DFT results

Al4BaCa in P-3m1 by DFT-r2SCAN → bulk modulus B 50 GPa
high tridymite (O2Si) by DFT-r2SCAN → modulus of elasticity in shear 57.5 GPa, E 154 GPa, negative ratio of transverse to axial strain 0.34, D_calc 1.97 g/cm³, bulk modulus 158 GPa, elastic anisotropy (universal index) 0.23; vs expt.: density = 2.2 g/cm³ (high tridymite, given as specific gravity); O2Si (P3121): shear modulus = 44.3 GPa (295 K, Voigt-Reuss-Hill average of measured elastic constants); O2Si (amorphous): Poisson's ratio = 0.17; O2Si (amorphous, fused quartz): Young's modulus = 73 GPa; O2Si (rutile type, P42/mnm): bulk modulus = 306 GPa (single crystal, Brillouin scattering)
Ni(N2H5)2(SO4)2 in P-1 by r²SCAN+U+rVV10 → principal EFG component Vzz at the Ni site -6.29 ×10²¹ V/m², quadrupole asymmetry parameter for nickel 0.30, absolute value of eQV_zz/h at the nickel nucleus 24.6 MHz, highest pure quadrupole resonance frequency of nickel 12.5 MHz, principal EFG component Vzz at the S site 1.15 ×10²¹ V/m², quadrupole asymmetry parameter for sulfur 0.56
Mn4P3 in C2/m by DFT-r2SCAN → Mn-3d N(EF) per eV per Mn atom 0.54, P-3p N(EF) per eV per P atom 0.17
Na3Np3S8Zr in R-3m, 237Np Mössbauer effect by DFT-r2SCAN → Np Mössbauer shift δ (w.r.t. NpAl2) 21 mm/s
AuCa2Si2 in C2/m by DFT-r2SCAN → gold 5d occupation number per atom 9.7, occupied Au 5d band center relative to the Fermi level -5.25 eV, silicon 3p occupation number per atom 3.6, occupied Si 3p band center relative to the Fermi level -2.51 eV
ClInS4Sb2 in C2/m by r²SCAN+rVV10 → first-order pressure coefficient of the electronic gap -30.6 meV/GPa, calculated ∂Eg/∂(ln V) 1.00 eV, calculated hydrostatic deformation potential of the lowest direct gap (dE/d ln V) 0.41 eV, bulk modulus 32.5 GPa
Mg4S8Sc3 in C2/m by DFT-r2SCAN → E_f -1.87 eV per atom
CuIn3Ir2La3 in P-62m, 193Ir Mössbauer effect by DFT-r2SCAN → isomeric shift of iridium referred to Ir metal 1.44 mm/s
AgAu3Sr4 in Pmm2 by DFT-r2SCAN → wavelength of the dip in R(λ) 510 nm, reflectivity at the dip 39 %
Cd2SSe in P3m1 by r²SCAN+rVV10 shifted to the HSE06 gap → refractive index perpendicular to the c axis at 589 nm 2.57, refractive index for 589 nm light polarised parallel to the c-axis 2.67; vs expt.: Cd2SSe (alloy, P63mc): refractive index = 2.35 (film, transmission)
Ba2O4Ta in I4/mmm by r²SCAN+rVV10 → average net Bader charge per Ba atom 1.32 e, average net Bader charge per Ta atom 2.89 e, average net Bader charge per O atom -1.38 e